Computed values

According to r²SCANh+SOC, an antimony dopant on an indium site in InS in No. 58 (sublattice concentration 1/16) has a calculated widest gap near the Fermi level of 0.889 eV and a calculated gap between filled and empty levels of 0.889 eV. As measured, undoped InS (orthorhombic, Pnnm) has a band gap of 2.11 eV (single crystal, 10 K, optical absorption).
According to DFT (LDA), a (100)-oriented PtPd<sub>8</sub>Zn<sub>2</sub> surface in No. 12 (slab thickness = 20.1 Å) (remark: doubtful: it includes the strain energy of another functional's geometry) has a surface energy of 2.43 J/m².
According to DFT (LDA), neutral antisite indium on the selenium sublattice in Zr<sub>4</sub>InC<sub>2</sub>Se in No. 187 (periodic cell with 32 atoms) has a density of states within about 0.4 eV of the Fermi level of 0.306 states/eV per atom.
At the DFT (r2SCAN) level, the (100) surface of La3GeN in P4/mbm (3.5 Å film) shows a work function of 2.55 eV.
At the hybrid DFT (HSE06) level, Sr3CoC3N3 in P63/m shows a lattice constant a of 8.661 Å and a lattice constant c of 5.401 Å.
According to r²SCAN+D3(BJ)-ATM, a sheet of In2S3 in Pbam (2 layers) has a cleavage energy of 0.33 J/m².
According to vdW-DF3-opt2, pyrite-type PbO<sub>2</sub> has a calculated gap between filled and empty levels of 0.000 eV.
At the DFT (LDA) level, a lead dopant on a magnesium site (12-fold site) in Mg<sub>9</sub>LaGa<sub>3</sub> in No. 2 (sublattice concentration 1/18) shows a density of states within about 0.4 eV of the Fermi level of 0.389 states/eV per atom.